calcium thioaluminate (CaAl2S4) (space group R-3m, rhombohedral) by MACE-MPA-0+D3(BJ) (machine-learned potential) -> B0 37 GPa
LaAuSb2 (space group P4/nmm) by r2SCAN -> cell volume per atom 26.5 Å³/atom; vs measured: volume = 25.66 Å³/atom (diffraction)
Mg2Zn2S3Te (space group Amm2, orthorhombic), uniaxially strained by -1.2% along [010] by r2SCAN+D3(BJ) -> computed VBM–CBM gap 1.61 eV
SrCu3O4 (space group Cmmm, orthorhombic) by r2SCAN -> maximum distance from Sr to its first-shell neighbors 2.639 Å
AlBAsSb (space group R3m, rhombohedral) by HSE06 -> DOS within ~0.2 eV of EF 0.076 states/eV per atom
Ag2ScBSe4 (space group I-4, tetragonal) by r2SCAN -> cell volume per atom 23.3 Å³/atom
Zr3S2Se4 (space group R3, rhombohedral), uniaxial [0001] strain of +2%, laterally clamped by r2SCAN+D3(BJ) -> average nearest-neighbor distance 2.618 Å, shortest Se–X distance (X in the first shell) 2.689 Å, maximum distance from Se to its first-shell neighbors 2.697 Å
chalcopyrite BeSiN2 (space group I-42d), +1% biaxial strain in the (110) plane by PET-MAD-S 1.6 (machine-learned potential) -> cell volume per atom 8.4 Å³/atom; vs measured: unstrained BeSiN2 (Pna21): volume = 8.36 Å³/atom (diffraction)
GaAl3SbAs3 (space group R3m, rhombohedral) by TPSS (remark: doubtful: it includes the strain energy of another functional's geometry) -> formation enthalpy -0.36 eV per atom
SrMg3Pd2 (space group P6/mmm, hexagonal) by PBEsol -> formation enthalpy -0.48 eV per atom
SnSi3 (space group P3m1), -3% uniaxial strain along [0001] by TASK -> computed direct band gap 0.573 eV
Rb2HOBr (space group P2_1/m, monoclinic), uniaxially strained by -1% along [001] by r2SCAN -> cell volume per atom 26.3 Å³/atom